Calculated properties

Calculations on Cd4Pd2GaAl in P-6m2 (ε_biax = -2.4% in the (0001) plane) with DFT (PBEsol) yield a DOS within ~0.2 eV of E_F of 0.199 states/eV per atom and an average in-plane stress (tensile positive) of -5.587 GPa.
Calculations on Sn4Se3Te in Cmmm with DFT (PBEsol) yield a volume per atom of 27.5 Å³/atom.
With r²SCAN+D3(BJ), we obtain for C2H6N10O2 in P-1 (-2% biaxial strain in the (001) plane) a strain energy of 1.578 meV/atom and an average in-plane stress (tensile positive) of -1.562 GPa.
With BEEF-vdW, we obtain for MgPbZn2Se4 in I-42m a volume per atom of 28.7 Å³/atom.
With hybrid DFT (HSE06), we obtain for V5RuSi2 in P-4m2 (remark: doubtful: it includes the strain energy of another functional's geometry) an E_f of -0.71 eV/atom.
Calculations on TaNbFe in Fmmm with HSEsol yield a calculated E_gap of 0.00 eV.
Calculations on CuC2N3 (copper(I) dicyanamide) in Cmcm (+2% strain applied along the [001] axis) with MACE-MPA-0+D3(BJ) (machine-learned potential) (remark: doubtful: it relaxed to a cell whose proportions differ from the given one's by over 8%) yield a strain energy of 1.692 meV/atom and a uniaxial stress (tension positive) of 2.402 GPa.
With DFT (r2SCAN), we obtain for BaNiPb2 in Cmcm (-0.5% strain applied along the [100] axis) a DOS within ~0.2 eV of E_F of 0.648 states/eV per atom, a strain energy of 0.130 meV/atom and a uniaxial stress (tension positive) of -0.278 GPa.
Calculations on SrMg5Sn2O in Cm with DFT (PBEsol) yield a volume per atom of 21.2 Å³/atom.
Calculations on TiRuSi in Pnma (ε_biax = -1.5% in the (001) plane) with DFT (r2SCAN) yield a volume per atom of 14.3 Å³/atom. When unstrained TiRuSi (Ima2) is measured, the volume is 14.16 Å³/atom (diffraction).
Calculations on CaPuO4 in R-3m with hybrid DFT (HSE06) (remark: doubtful) yield a DOS within ~0.2 eV of E_F of 0.182 states/eV per atom and a spin polarization near the Fermi level of 100 %.
With DFT (PBEsol), we obtain for grattarolaite (Fe3PO7) (remark: not the ground state) a maximum local spin moment of 4.038 μB. Experimentally, it has an ordered moment of 4.14 μB (for Fe, at 4.5 K, by neutron diffraction, on a powder).